Computed values

LAK predicts that Mg4PtPdGe2 (P-6m2) has a theoretical band gap of 0.00 eV. HSE06 predicts that Al6NP4As (P3m1) (at 4 GPa) has a theoretical band gap of 1.08 eV. rev-vdW-DF2 gives TiSn4S8Se2 (C2/m) (remark: doubtful: the gap is so narrow that the bands may be crossed or inverted) a theoretical band gap of 0.05 eV. PBEsol gives chalcopyrite AgGaS2 (I-42d) (+1.6% biaxial strain in the (100) plane, other dimensions held) a theoretical band gap of 0.85 eV. In experiments on unstrained AgGaS2 (I-42d), the band gap is 2.73 eV.